DFT results

BaCr$_5$S$_8$ in C2/m by DFT-r2SCAN => volume 18.5 Å³/atom
Cr3BeSiB4 in Imm2 by DFT-r2SCAN => volume 8.4 Å³/atom
HfTa$_3$Ge$_4$As$_3$Se in P4mm by DFT-r2SCAN => volume 17.4 Å³/atom
Li$_{16}$Cu$_5$Al$_{11}$ in P$\bar{4}$m2 by DFT-r2SCAN => volume 14.4 Å³/atom
DyHg in Pm-3m by DFT-r2SCAN => volume 25.1 Å³/atom [experiment: volume = 24.84 Å³/atom (diffraction)]
Si$_4$As$_2$O$_{11}$ in P1 by DFT-r2SCAN => volume 15.8 Å³/atom
Ru$_2$InP in Pmmn by DFT-r2SCAN => volume 15.9 Å³/atom
OsTeSe in P2$_1$3, without spin polarization by DFT-HSE06 => volume 19.6 Å³/atom